Within r²SCAN, the (001) surface of Pd2PtCd (Cmmm) is found to have a surface energy of 1.5 J/m2.
barium zinc oxide (#63) was studied in r²SCAN, where its ΔEf equals -2.3 eV per atom.
V5Au (#165) was studied in r²SCAN, where its max. atomic moment equals 0.68 Bohr magnetons, its μ0M equals 0.00 T, its spin polarization ratio at the Fermi energy (absolute value) equals 0.00 % and its ferromagnetic stabilization energy relative to the lowest competing magnetic order equals -4 meV per magnetic atom.
CaGaO(BO3) (#37) was studied in r²SCAN, where its ΔEf equals -2.7 eV per atom.
Within spin-polarised G0W0 from HSE06, Co3O2F4 (#14) (start: HSE06) is found to have an onset of empty d states above EC in HSE06-based G0W0 of 0.00 eV.
Within r²SCAN, Ti53AlC27N27 (#1) is found to have a net magnetic moment μ of 0.0 μ_B/atom.
The (0001) face of Hf2AsTe2 (#166) was studied in r²SCAN+rVV10, where its surface energy equals 0.2 J/m2.
RhPb2 (I4/mcm) was studied in r²SCAN, where its ΔEf equals -0.1 eV per atom.
Experiment gives CdTe (P63mc) a band gap of 1.47 eV (film, UV-Vis absorption). Within G0W0 with spin-orbit coupling, wurtzite CdTe (P63mc) is found to have a calculated band gap Eg of 1.6 eV.
CaNi2Zn3 (#191) was studied in r²SCAN+rVV10, where its elongation of the equilibrium crystal shape equals 1.09, its flatness of the minimum-surface-energy crystal shape equals 1, its relative area of the most exposed facet family in the Wulff construction equals 31 %, its area-weighted mean surface energy from the Wulff construction equals 1.55 J/m2, its ΔEf (5 nm particle) equals -0.119 eV per atom and its sphericity of the Wulff shape equals 0.97.
In experiments on AlN (P63mc), the electronic permittivity is 4.6. Within r²SCAN, wurtzite aluminium nitride (#186) is found to have a high-frequency dielectric constant ε∞ (r2SCAN) of 4.19.
Within a hydrogen-like model (on r²SCAN's band mass), an Al interstitial defect in Ag2ZnIn2S5 (#8) (remark: a hydrogen-like estimate) is found to have a donor ionization energy of 0.02 eV and a min(ET − EV, EC − ET) for the deepest defect level of 0.21 eV.
Within HSE, La11InGa20O48 (#22) is found to have a net magnetic moment μ of 0.0 μ_B/atom.
Within r²SCAN, the (0001) surface of NaBC (P63/mmc) (remark: may be polar) is found to have a surface energy of 1.8 J/m2.
strontium diarsenate (#2) was studied in r²SCAN, where its net magnetic moment μ equals 0.0 μ_B/atom.
Pb31VSe32 (#221) was studied in LDA, where its modulus of rigidity (G) equals 29 GPa and its Young's modulus equals 75 GPa.
The (110) surface of WMo7 (Im-3m) was studied in r²SCAN, where its surface energy equals 3.1 J/m2.
cadmium carbodiimide (#166) was studied in derived from a search for surface states (r²SCAN), where its fraction of the bulk semilocal band gap retained at the surface equals 77 %.
The (01-11) face of YZr2N3 (#164) was studied in LDA, where its workfunction equals 2.5 eV.
The (011) surface of Li4MgHg (P21/m) was studied in r²SCAN, where its surface energy equals 0.6 J/m2.
Within LDA, Nb2Mo2AlC3 (#194) is found to have a modulus of rigidity (G) of 136 GPa and a Young's modulus of 344 GPa.
Within r²SCAN, the (001) surface of BaAu2In2 (Pnma) is found to have a workfunction of 2.9 eV.
Pd3Cu (#139) was studied in r²SCAN, where its modulus of rigidity (G) equals 51 GPa and its Young's modulus equals 140 GPa.
The (111) surface of Pd2Se (Pnma) was studied in the study of adsorption in HSE06+D4 (starting from r²SCAN's structures), where its carbon adsorption energy E_ads at the HSE06-D4 level equals 2.69 eV.